Simulation summary

- B2GaN2Sb in Cm, pressure: 2 GPa: rVV10 volume 17.8 Å³ per atom
- CsCl-type ruthenium monosilicide, at the lattice parameters of RuAl: DFT-PBEsol (remark: doubtful) density of states within about 0.2 eV of the Fermi level 0.145 states/eV per atom
- silicon-III: DFT (LDA) (remark: doubtful) shear modulus (Hill average) 67.27 GPa, Young's modulus (Hill average) 162.6 GPa, Poisson's ratio (Hill average) 0.209, Vickers hardness (empirical estimate) 10.16 GPa, longitudinal speed of sound in a polycrystal 8.386 km/s, transverse speed of sound in a polycrystal 5.088 km/s; vs experimental value: Si (Fd-3m): shear modulus = 68.1 GPa (treated as isotropic solid), Poisson's ratio = 0.27 (298 K), microindentation hardness = 11.27 GPa, longitudinal speed of sound = 8.47 km/s, transverse speed of sound = 5.4 km/s; Si (phase not stated): Young's modulus = 160 GPa (membrane material)
- Zn2SSe in R3m: optB88-vdW volume 21.5 Å³ per atom
- GePb in I-4m2: DFT (LDA) density of states within about 0.2 eV of the Fermi level 0.460 states/eV per atom, mean Fermi velocity 12.41 10⁵ m/s
- Al3As2P in I-4m2, uniaxial strain ∥ [001]: +1.2%: DFT-PBE energy relative to the unstrained cell 0.766 meV/atom, uniaxial stress, positive in tension 0.938 GPa
- Zr3Mo2N5 in R-3m, -0.5% biaxial strain in the (0001) plane: DFT-PBEsol density of states within about 0.2 eV of the Fermi level 0.478 states/eV per atom, energy relative to the unstrained cell 0.777 meV/atom, mean in-plane stress, positive in tension -2.121 GPa
- L10 PtZn in P4/mmm, biaxially strained by -0.5% in the (001) plane: DFT-PBE volume 14.5 Å³ per atom; vs experimental value: unstrained PtZn (P4/mmm): volume = 14.40 Å³/atom (diffraction)
- SiO2 in P6422, +4.5% uniaxial strain along [1-100]: DFT-r2SCAN uniaxial stress, positive in tension 6.423 GPa
- face-centered cubic copper: DFT-PBE density of states within about 0.2 eV of the Fermi level 0.304 states/eV per atom, mean Fermi velocity 10.91 10⁵ m/s, shear modulus (Hill average) 50.25 GPa, Young's modulus (Hill average) 134.5 GPa, elastic constant C44 77.73 GPa, transverse speed of sound in a polycrystal 2.390 km/s; vs experimental value: shear modulus = 44.1 GPa (291 K), Young's modulus = 120 GPa (293 K, soft), C44 = 75.4 GPa (fcc), transverse speed of sound = 2325 m/s (298 K, annealed)
- ordered SrHf0.5Ti0.5O3 in Pmm2: DFT-r2SCAN volume 13.1 Å³ per atom
- CoF6MgRb2 in P4/mmm: PBE+U volume 14.3 Å³ per atom